DFT results

formula, space group, case, theory, remark, result, expt.
C12H16CdN2S8, "C2/m, #12", under biaxial strain of +0.8% in the (010) plane, HSE06+D3(BJ), -, calculated smallest direct gap 2.390 eV, -
MgB2GeO6, R-3, +4.5% shear strain between [1-100] and [0001], MACE-MPA-0 (machine-learned potential), -, energy relative to the unstrained cell 3.999 meV/atom; shear stress 3.123 GPa, -
Pt10CuNi, "P2/m, #10", -, r2SCAN+rVV10, -, calculated band gap 0.00 eV, -
CaC2, I4/mmm, at 6 GPa, PBEsol, -, volume 14.2 Å³/atom, CaC2 (P-1) at ambient pressure: volume 16.32 Å³/atom (diffraction)
NaGeSb, "P63mc, #186", -, r2SCAN, doubtful: the gap is so narrow that the bands may be inverted, hole mass (harmonic mean over directions) 0.298 m_e, -
Rh2Cd3, "P-3m1, #164", -, MACE-MPA-0 (machine-learned potential), -, elastic constant C44 23.54 GPa; Poisson's ratio (Hill average) 0.371; longitudinal speed of sound in a polycrystal 3.640 km/s; transverse speed of sound in a polycrystal 1.646 km/s; elastic Debye temperature 203.8 K, -
Ta5W4Mo, "P4/mmm, #123", -, HSE06, -, calculated band gap 0.00 eV, -
SrTaH7, "P21/m, #11", pressurized to 12 GPa, HSE06, doubtful: two programs disagree under PBEsol, longest distance from Ta to its first shell of neighbours 1.976 Å, -